crystal & space group & functional & remark & computed E_gap [eV] & experimental value \\
\hline
Cs2PaF7 & C2/c, no. 15 & hybrid DFT (HSE06) & - & 6.3 & - \\
GdCmZr2O7 & Imma, no. 74 & hybrid DFT (HSE06) & - & 4.2 & - \\
Ga(IO3)3 & P63 & DFT (r2SCAN) & - & 4.0 & optical gap = 3.94 eV (at an unstated temperature, by optical measurement) \\
K2BaRuO4 & I-4m2, no. 119 & hybrid DFT (HSE06) & - & 1.5 & - \\
CePaO4 & R-3m, no. 166 & hybrid DFT (HSE06) & - & 2.2 & - \\
DyRhIn & P-62m, no. 189 & DFT (r2SCAN) & 4f levels left out & 0.0 & - \\
KSbF6 & P42/mcm, no. 132 & hybrid DFT (HSE06) & - & 7.7 & - \\
C28H20N2O4 & P-1, no. 2 & hybrid DFT (HSE06) & - & 3.1 & - \\
Na2CeNdSe4 & P2/m & hybrid DFT (HSE06) & 4f levels left out & 2.7 & - \\
C6H22N2O6P2 & P21/c, no. 14 & hybrid DFT (HSE06) & - & 8.2 & - \\
K3Fe2(PO4)3 & C2/c, no. 15 & r²SCAN+U & - & 2.6 & - \\
AgSF & P-1, no. 2 & hybrid DFT (HSE06) & - & 0.0 & - \\
LaBe3P3 & Pnma & DFT (r2SCAN) & - & 0.0 & - \\
SrYGa & Cmcm, no. 63 & DFT (r2SCAN) & - & 0.0 & - \\
ZnFeGeO4 & P4122, no. 91 & r²SCAN+U & - & 1.4 & - \\
KYMnS3 & Cmcm, no. 63 & hybrid DFT (HSE06) & - & 3.1 & - \\